First-principles data

HfFeGa₅ in P4/mmm, No. 123 (uniaxial [100] strain of -3.6%) was studied in PET-OMAD-S (machine-learned potential), where its lowest ω_opt(Γ) (< 0 if imaginary) equals 86.11 cm^-1.

CsCl-type RuAl was studied in r2SCAN, where its ρ(300 K) equals 6.8 μΩ-cm. When it is measured, the resistivity is 14.3 μΩ cm (polycrystal, 300 K, van der Pauw).

Within r2SCAN+D3(BJ)-ATM, La2SeSO6Cl2 in Pm is found to have a low-frequency dielectric constant of 8.9.

TaNbAsP in Imm2 was studied in optPBE-vdW, where its DOS near EF (about ±0.4 eV) equals 0.238 states/eV per atom.